{"formula": "NaNb2O4Br3", "sg": "Cmm2", "xc": "hybrid DFT (HSE06)", "computed band gap [eV]": 1.43}
{"formula": "matlockite (PbClF)", "sg": "P4/nmm", "xc": "rev-vdW-DF2", "computed band gap [eV]": 3.42, "observed": "band gap 5.2 eV (single crystal, reflection spectroscopy)"}
{"formula": "NaCuO2", "sg": "C2/m", "xc": "hybrid DFT (HSE06)", "computed band gap [eV]": 2.52}
{"formula": "hexagonal Ca₂CuZn₂P₃", "sg": "P6₃/mmc", "xc": "hybrid DFT (HSE06)", "computed band gap [eV]": 0.88}
{"formula": "tetragonal Ac₂ThO₄Te", "sg": "P4/mmm", "xc": "DD-r²SCANH with spin-orbit coupling", "computed band gap [eV]": 3.29}
{"formula": "tetragonal TlGe₂IBr₄", "sg": "I4/mcm", "xc": "r²SCAN+rVV10", "computed band gap [eV]": 1.62}
{"formula": "monoclinic NaBaCuO₃", "sg": "P2/m", "xc": "hybrid DFT (HSE06)", "computed band gap [eV]": 2.51}
{"formula": "orthorhombic SrH₂", "xc": "DD-r²SCANH with spin-orbit coupling", "computed band gap [eV]": 5.26}
{"formula": "orthorhombic Ba₂OI₂", "sg": "Ibam", "xc": "hybrid DFT (HSE06)", "computed band gap [eV]": 4.02}
{"formula": "tetragonal LiBH₄", "sg": "I4̄", "xc": "hybrid DFT (HSE06)", "computed band gap [eV]": 7.26}
{"formula": "CdSn2Se3", "sg": "P-3m1", "xc": "hybrid DFT (HSE06)", "computed band gap [eV]": 0.28}
{"formula": "rutile GeO₂", "case": "start: r²SCAN", "xc": "GW (G0W0@r²SCAN)", "computed band gap [eV]": 4.41, "observed": "band gap 4.68 eV (rutile)"}